| Crystal | Space group | System | Theory | Remark | Result | experiment |
|---|---|---|---|---|---|---|
| GeSi3 | R3m | -2% biaxial strain in the (0001) plane | GFN1-xTB (tight binding) | - | volume 22 Å³ per atom | - |
| VMoSe2 | P-3m1 | - | PBE | doubtful | volume 16 Å³ per atom | - |
| LaCrO3 | R-3c | - | PBEsol | doubtful: it includes the strain energy of another functional's geometry | energy of formation -2.8 eV per atom | LaCrO3 (Pnma): formation enthalpy = -1536 kJ/mol (298.15 K, from solid-state cell emf measured at 875-1175 K) |
| In2SnV3O8 | Cc, No. 9 | - | r2SCAN | - | theoretical gap between filled and empty bands at the mesh's k-points, which can be wider than the band gap (0 if under 0.1 eV) 0.00 eV | - |